DFT results

trirutile-type LiFe$_{2}$F$_{6}$ | DFT-PBE | formation energy from the elements: -2.32 eV per atom
LuOF (P2$_{1}$/c) | DFT-HSE06 | net spin moment: 0.00 Bohr magnetons per atom
Ta$_{8}$W$_{3}$Re$_{5}$S$_{2}$ (P4mm) | r2SCAN+rVV10 | atomic volume: 16.1 Å³/atom
Sc$_{2}$GaAl (Fm-3m) | DFT-r2SCAN | ρ$_{calc}$: 4.10 g/cm³ | formation energy ΔE$_{cp}$ relative to the most competing phases: 68 meV atom⁻¹ | cohesive energy of the solid: 4.15 eV per atom | density of states at the Fermi level: 0.38 per eV per atom
CaBeF$_{4}$ (I4$_{1}$/amd) | r2SCAN+rVV10 | K$_{0}$: 85 GPa
AcFeO$_{3}$ (Pnma) | PBE+U | formation energy from the elements: -2.75 eV per atom
Ti$_{2}$NbCu (P4/nmm) | r2SCAN+rVV10 | ρ$_{calc}$: 6.66 g/cm³ | cohesive energy of the solid: 5.20 eV per atom | density of states at the Fermi level: 1.10 per eV per atom
perovskite SrGeO$_{3}$ | DFT-r2SCAN | K$_{0}$: 193 GPa; vs experiment: bulk modulus = 203 GPa (powder, synchrotron X-ray diffraction at 22-55 GPa)
InAlF6 (P21/c) | DFT-r2SCAN | atomic volume: 12.9 Å³/atom
PdBeGa$_{2}$ (Cmcm) | DFT-r2SCAN | ρ$_{calc}$: 7.60 g/cm³ | formation energy ΔE$_{cp}$ relative to the most competing phases: 275 meV atom⁻¹ | cohesive energy of the solid: 3.49 eV per atom | density of states at the Fermi level: 0.30 per eV per atom
LiMoO$_{2}$ (Fd-3m) | r2SCAN+U+rVV10 | net spin moment: 0.00 Bohr magnetons per atom
cubic YHO (F-43m) | DFT-HSE06 | calculated smallest valence-to-conduction band separation at the same k-point: 5.46 eV